With rVV10, we obtain for a neutral Sb vacancy (next to 2 S and 4 Te) in Sb6S2Te7 (P-1) (30-atom cell) a calculated largest energy gap near the Fermi level of 0.307 eV and a calculated HOMO-LUMO energy gap ΔEHL of 0.000 eV.

Calculations on Cs2Na3LiAs2 (Pm) with r2SCAN meta-GGA yield a calculated largest energy gap near the Fermi level of 0.706 eV and a calculated HOMO-LUMO energy gap ΔEHL of 0.706 eV.

Calculations on an As dopant on a S site (site 3 of 4) in ordered SnS1.6Se0.4 (P-3m1, #164) (1 out of 24) with DD-r2SCANH yield a calculated largest energy gap near the Fermi level of 1.024 eV, a calculated HOMO-LUMO energy gap ΔEHL of 1.024 eV, a net μ_spin per cell of 1 μ_B and a largest atomic spin magnetic moment of 0.411 μ_B. When undoped SnS1.6Se0.4 (alloy, P-3m1) is measured, the optical gap is 1.9 eV (300 K, piezoreflectance).

Calculations on a neutral Cd vacancy (site 2 of 2) in Cd2ZnS3 (Pmn21) (24-atom cell) with DD-r2SCANH (remark: doubtful: the moment doesn't fit the electron count, so bands are partly filled on this k-mesh) yield a calculated largest energy gap near the Fermi level of 1.776 eV, a calculated HOMO-LUMO energy gap ΔEHL of 0.000 eV, a net μ_spin per cell of 1 μ_B and a largest atomic spin magnetic moment of 0.277 μ_B.